Calculated properties

r²SCAN gives YAlC (space group Cmcm, #63) a cell volume per atom of 16.4 A^3/atom.

HSE06 gives wurtzite cadmium(II) selenide (biaxially strained by -1% in the (10-10) plane) a cell volume per atom of 28.7 A^3/atom. When unstrained CdSe (P63mc) is measured, the volume is 28.05 Å³/atom (diffraction).

SevenNet-0 (machine-learned potential) gives KRbGa2Te4 (space group I422, #97) a cell volume per atom of 34.7 A^3/atom.

PET-MAD-S 1.6 (machine-learned potential) predicts that RbKAuAs (space group Ama2, #40) has a cell volume per atom of 31.3 A^3/atom.